According to DFT-r2SCAN, PdTiZn6 in C2/m has a density of 7.873 g/cm³, a mean distance to the nearest neighbour of 2.627 Å, a lattice constant a of 8.721 Å, a lattice constant b of 4.001 Å, a lattice constant c of 7.250 Å and a β of the conventional cell of 114.3 °.
According to DFT-r2SCAN, HgMgPd2Sr in I-4m2 has a density of 7.814 g/cm³, a mean distance to the nearest neighbour of 2.817 Å, a lattice constant a of 4.283 Å, a lattice constant c of 12.17 Å and a mean distance from the Hg site to its 4 nearest neighbours of 2.748 Å.
According to DFT-HSE06, HgSe2TeZn2 in Cm has a density of 6.338 g/cm³, a mean distance to the nearest neighbour of 2.532 Å, a lattice constant a of 13.99 Å, a lattice constant b of 4.238 Å, a lattice constant c of 6.018 Å and a β of the conventional cell of 115.1 °.
At the DFT-HSE06 level, Na4SO5 in I4 shows a density of 2.864 g/cm³, a mean distance to the nearest neighbour of 1.866 Å, a lattice constant a of 7.011 Å, a lattice constant c of 4.814 Å and a mean distance from the S site to its 5 nearest neighbours of 1.614 Å.
At the DFT-r2SCAN level, ordered In0.5Al0.5BP2 in I-42m shows a density of 3.555 g/cm³, a mean distance to the nearest neighbour of 2.150 Å, a lattice constant a of 5.000 Å, a lattice constant c of 10.74 Å and a mean distance from the P site to its 2 nearest neighbours of 2.070 Å.
At the DFT-PBEsol level, NaO4Se in P-1 shows a density of 3.192 g/cm³, a mean distance to the nearest neighbour of 1.729 Å, a lattice constant a of 5.042 Å, a lattice constant b of 5.814 Å, a lattice constant c of 6.304 Å and a mean distance from the Na site to its 6 nearest neighbours of 2.436 Å.
At the DFT-r2SCAN level, infinite-layer CuO2Sr shows a density of 5.747 g/cm³, a mean distance to the nearest neighbour of 2.121 Å, a lattice constant a of 3.916 Å, a lattice constant c of 3.451 Å and a mean distance from the Cu site to its 4 nearest neighbours of 1.958 Å. In experiments on CuO2Sr (P4/mmm), a = 3.926, c = 3.432 Å (powder). In experiments on CuO2Sr (Cmcm), the density is 5.32 g/cm³ (single crystal, X-ray density).
At the DFT-HSE06 level, AlN4SbSi in R3 shows a density of 3.329 g/cm³, a mean distance to the nearest neighbour of 1.738 Å, a lattice constant a of 5.229 Å, a lattice constant c of 14.71 Å and a mean distance from the Al site to its 3 nearest neighbours of 1.781 Å.
According to DFT-PBEsol, Cd2Sb2Zn in P3m1 has a density of 7.109 g/cm³, a mean distance to the nearest neighbour of 2.860 Å, a lattice constant a of 4.374 Å, a lattice constant c of 7.524 Å and a mean distance from the Cd site to its first shell of neighbours of 2.971 Å.
At the DFT-r2SCAN level, InPd6 in R-3 shows a density of 11.38 g/cm³, a mean distance to the nearest neighbour of 2.691 Å, a lattice constant a of 11.67 Å, a lattice constant c of 2.796 Å and a mean distance from the Pd site to its 14 nearest neighbours of 2.914 Å.
According to DFT-r2SCAN, PtAl3 in P63/mmc has a density of 7.290 g/cm³, a mean distance to the nearest neighbour of 2.510 Å, a lattice constant a of 4.364 Å, a lattice constant c of 7.625 Å and a mean distance from the Pt site to its 11 nearest neighbours of 2.691 Å.
At the DFT-r2SCAN level, B2 SbSc shows a density of 5.814 g/cm³, a mean distance to the nearest neighbour of 3.139 Å, a lattice constant a of 3.624 Å and a mean distance from the Sc site to its 8 nearest neighbours of 3.139 Å.
At the DFT-r2SCAN level, Ag4Ba3La in P4/mmm shows a density of 6.323 g/cm³, a mean distance to the nearest neighbour of 3.387 Å, a lattice constant a of 3.996 Å, a lattice constant c of 16.16 Å and a mean distance from the Ag site to its first shell of neighbours of 3.398 Å.
According to DFT-r2SCAN, Al3As6In4N in R3m has a density of 4.948 g/cm³, a mean distance to the nearest neighbour of 2.436 Å, a lattice constant a of 4.076 Å, a lattice constant c of 70.22 Å and a mean distance from the In site to its first shell of neighbours of 2.518 Å.
At the DFT-r2SCAN level, Au2BiPd2Sn in Cmcm shows a density of 12.92 g/cm³, a mean distance to the nearest neighbour of 2.788 Å, a lattice constant a of 6.030 Å, a lattice constant b of 13.27 Å, a lattice constant c of 6.006 Å and a mean distance from the Pd site to its 12 nearest neighbours of 2.915 Å.
According to DFT-r2SCAN, GeHgSr2 in Pm-3m has a density of 6.248 g/cm³, a mean distance to the nearest neighbour of 3.301 Å and a lattice constant a of 7.812 Å.